{"compound": "Bi4Ti2SnO12", "space_group": "#146", "system": "wavelength: 1064", "method": "at 1064 nm, r2SCAN carried to HSE06's gap by Miller's rule", "maximum phase-matched effective nonlinear coefficient at 1064 nm [pm/V]": 6.55, "nonlinear optical figure of merit d²/n³ for phase matching at 1064 nm [pm²/V²]": 3.09, "orientationally averaged second-order non-linear coefficient d for a 1064 nm pump [pm/V]": 7.33, "d_max at 1064 nm for E(2ω) ∥ E(ω) [pm/V]": 9.99}
{"compound": "Y2RhHg", "space_group": "#225", "method": "PBEsol", "theoretical density [g cm⁻³]": 9.13, "electronic DOS g(E_F) [per eV per atom]": 0.67}
{"compound": "Cs2OsO4", "space_group": "#122", "method": "r2SCAN", "cell volume per atom [Å^3/atom]": 26.9}
{"compound": "MgNb2S4", "space_group": "#6", "method": "r2SCAN", "net magnetic moment μ [μB per atom]": 0.00}
{"compound": "ordered SrBeAs0.5P1.5", "space_group": "#44", "system": "temperature: 300", "method": "Boltzmann equation in PET-OMAD (on a structure that the potential relaxed and DFT didn't)", "average phonon thermal conductivity at 300 K from Boltzmann transport with an ML potential [W/mK]": 5.80, "lattice thermal conductivity (LTC) along the highest-LTC direction, MLFF-based BTE, 300 K [W/mK]": 8.30, "lowest principal lattice thermal conductivity (LTC) at 300 K from a phonon BTE calculation with a machine learning potential (MLP) [W/mK]": 2.60, "highest-to-lowest directional ratio of lattice thermal conductivity κ_l at 300 K obtained by solving the BTE with a machine learning potential (MLP)": 3.17, "average isotopically pure lattice thermal conductivity at 300 K (BTE, machine-learning potential) [W/mK]": 5.80, "MLIP-predicted mean relative line width of the phonon modes at 300 K from the Peierls-Boltzmann equation [%]": 1.5}
{"compound": "Y2Ti3MoO12", "space_group": "#4", "method": "r2SCAN", "high-frequency dielectric constant": 5.65, "lowest optical phonon frequency [cm^-1]": 71, "wavenumber of the highest vibrational mode at the Brillouin zone center with TO–LO splitting [cm^-1]": 889}
{"compound": "ScCuSi", "space_group": "#62", "method": "r2SCAN+rVV10, from the optical spectrum", "free-carrier plasma energy [eV]": 2.16}
{"compound": "RbGeIBr2", "space_group": "Pmc21", "method": "r2SCAN+rVV10", "ΔE_f [eV per atom]": -1.08}
{"compound": "BiPaO4", "space_group": "Pmmn", "method": "BEEF-vdW", "cell volume per atom [Å^3/atom]": 14.2}
{"compound": "Rh2IrSn", "space_group": "#139", "method": "r2SCAN", "ΔE_f [eV per atom]": -0.16}
{"compound": "KAuCl3", "space_group": "#12", "method": "r2SCAN+rVV10", "cell volume per atom [Å^3/atom]": 27.2}
{"compound": "K2Zn2TeS4", "space_group": "C2/m", "method": "r2SCAN+rVV10", "theoretical density [g cm⁻³]": 3.32, "cohesive energy E_c [eV per atom]": 3.10}
{"compound": "Sr2YN2", "space_group": "#164", "method": "r2SCAN+rVV10", "cell volume per atom [Å^3/atom]": 22.2}
{"compound": "CuZnSb", "space_group": "#216", "method": "r2SCAN", "cell volume per atom [Å^3/atom]": 18.5}
{"compound": "Sr6Pb2SnSe9", "space_group": "#8", "method": "r2SCAN+rVV10", "cell volume per atom [Å^3/atom]": 29.8}
{"compound": "half-Heusler ZrNiSn", "method": "r2SCAN", "net magnetic moment μ [μB per atom]": 0.00}
{"compound": "BaTl2Pb2", "space_group": "#139", "method": "r2SCAN", "net magnetic moment μ [μB per atom]": 0.00}
{"compound": "omeiite (OsAs2)", "system": "temperature: 300", "method": "r2SCAN", "κ_L along the highest-κ direction at 300 K (r2SCAN, BTE) [W/mK]": 30.99, "average lattice thermal conductivity κ_L at 300 K without isotope scattering (Boltzmann transport equation, r2SCAN) [W/mK]": 29.90, "four-phonon scattering rate of heat-carrying phonons normalized to their total rate at 300 K (Boltzmann equation, r2SCAN functional) [%]": 4, "mean free path above which phonons carry half of the heat at 300 K (Boltzmann transport, r²SCAN) [nm]": 60.8, "r2SCAN-BTE κ_l ∥ a at 300 K [W/mK]": 27.57, "phonon thermal conductivity along b at 300 K from r²SCAN Boltzmann transport calculations [W/mK]": 29.84}
{"compound": "Cs4ZrTe3Se", "space_group": "#62", "system": "gap: HSE06", "method": "the Bethe-Salpeter equation (on r2SCAN's bands, from HSE06's gap)", "optical gap (first bright exciton, based on the HSE06 fundamental gap) [eV]": 2.17}
{"compound": "TlYTe2", "space_group": "#166", "system": "gap: own, wavelength: 2000, thickness: 500", "method": "r2SCAN+rVV10 with independent particles and r2SCAN+rVV10's gap, where absorption reaches 1 per μm", "remark": "by direct transitions alone, 1.40 eV above the indirect gap", "photon energy at α = 1 × 10⁴ cm⁻¹ [eV]": 2.17}
{"compound": "KBeB2N3", "space_group": "Cmcm", "system": "temperature: 300, bands: hse06, carriers: holes, doping: 19", "method": "AMSET (r2SCAN's bands fitted to HSE06's, with spin-orbit coupling)", "AMSET-calculated hole mobility μ_h at 300 K [cm²/(V s)]": 6, "hole drift mobility along the second-best axis at T = 300 K from AMSET [cm²/(V s)]": 8, "relative contribution of polar optical phonons to hole scattering in the pure crystal at 300 K [%]": 100, "hole mobility at p = 10¹⁹ cm⁻³ and 300 K (AMSET) [cm²/(V s)]": 13, "electrical conductivity σ computed with AMSET for 10¹⁹ cm⁻³ hole doping at 300 K [S/cm]": 20, "Seebeck coefficient calculated with AMSET at 300 K and a hole concentration of 10¹⁹ cm⁻³ [μV/K]": 364}
{"compound": "LiMg2Pd2Sb2", "space_group": "#115", "method": "r2SCAN", "cell volume per atom [Å^3/atom]": 18.7}
{"compound": "AlO(OH)", "space_group": "#186", "method": "r2SCAN+D4", "cell volume per atom [Å^3/atom]": 7.8, "measured": "AlO(OH) (Pnma): volume = 7.38 Å³/atom (diffraction)"}
{"compound": "NaSrBO3", "space_group": "#62", "method": "HSE06", "ε(0)": 10.9}
{"compound": "Ag2Zn5P2I6", "space_group": "#121", "system": "temperature: 300", "method": "Boltzmann equation in PET-MAD, on a structure that the potential relaxed and DFT didn't", "κ_C/(κ_P + κ_C) at 300 K (phonon BTE, ML potential) [%]": 25, "4ph share of the total scattering rate of heat-carrying phonons at 300 K (phonon BTE with an ML potential) [%]": 18, "κ-weighted median phonon MFP (MLIP, BTE, 300 K) [nm]": 33.9}
{"compound": "ZrNi2Ir", "space_group": "#123", "method": "r2SCAN", "calculated bandgap [eV]": 0.00}
{"compound": "BaPdS2", "space_group": "#63", "system": "temperature: 300", "method": "PET-OMAD, anharmonic (SCPH), static frequency at 300 K, on a structure that the potential relaxed and DFT didn't", "static frequency of the lowest Γ-point optical phonon at 300 K from SCPH with a machine-learned potential [cm^-1]": 52}
{"compound": "Re3Ir", "space_group": "#194", "method": "phonons alone in PBEsol, at 300 K", "electron mean free path λ (300 K) [nm]": 5.6}
{"compound": "Ba2Ir2I", "space_group": "R-3m", "system": "wavelength: 1550, thickness: 10", "method": "PBE, from the optical spectrum", "free-carrier plasma energy [eV]": 2.48}
{"compound": "Ti3O", "space_group": "#182", "method": "isotropic Eliashberg theory in PBEsol", "superconducting critical temperature T_c from the isotropic Eliashberg equations [K]": 3.1}
{"compound": "MgBeSi", "space_group": "#194", "method": "PBEsol", "theoretical density [g cm⁻³]": 2.23, "electronic DOS g(E_F) [per eV per atom]": 0.17}
{"compound": "VB2", "space_group": "#141", "method": "r2SCAN", "theoretical density [g cm⁻³]": 5.18, "formation energy ΔE_cp relative to the most competing phases [meV atom⁻¹]": 15, "cohesive energy E_c [eV per atom]": 6.44, "electronic DOS g(E_F) [per eV per atom]": 0.45, "measured": "VB2 (hexagonal, P6/mmm): density = 5.1 g/cm³ (X-ray), cohesive energy = 6.43 eV per atom (atomization energy from thermochemical data at 298 K)"}